First-principles data

DFT-r2SCAN run on CaSiF6 (space group P63/m) finished: ΔE_f = -3.76 eV atom⁻¹; vs observed: CaSiF6 (tetragonal): formation enthalpy = -2824 kJ/mol (298.15 K)
an estimate of Ce³⁺'s light (PBEsol ΔSCF and a learned potential's force constants, scaled to measurement) run on cubic Cs2NaYH6 (space group Fm-3m) finished: estimated Ce³⁺ 5d→4f emission energy = 2.22 eV
r²SCAN+rVV10 run on rhombohedral Cs3Al2H3F6 (space group R-3c), (01-12) surface finished: semilocal EA = 0.30 eV, ionization potential (semilocal DFT) = 6.13 eV
r²SCAN+rVV10 run on tetragonal CsPt4Ga3 (space group P4/mmm) finished: net spin moment = 0.00 μB per atom
r²SCAN+rVV10 run on KScGeO4 (space group Pnma), no spin finished: volumetric mass density = 3.85 g/cm³, E_coh = 5.53 eV atom⁻¹
DFT-r2SCAN run on rhombohedral Sc2MgN (space group R-3m) finished: mean atomic volume = 17.7 Å3/atom
r²SCAN+rVV10 run on Ac2MgHfTe6 (space group P21/c) finished: compression modulus = 48 GPa
DFT-r2SCAN run on KNa2SrPd6B2 (space group P6/mmm) finished: compression modulus = 63 GPa
DFT-r2SCAN run on Sc2Zr5O13 (space group R3) finished: net spin moment = 0.00 μB per atom
DFT-r2SCAN run on Li4CoNi2CuSn4 (space group P21/m) finished: mean atomic volume = 15.7 Å3/atom
r²SCAN+rVV10 run on KHf3O2N2 (space group R-3m) finished: mean atomic volume = 12.6 Å3/atom
DFT-r2SCAN run on rhombohedral ordered Sr0.5Ca0.5PbO3 (space group R3), neutral oxygen monovacancy (V_O), O-rich finished: E_form = 2.44 eV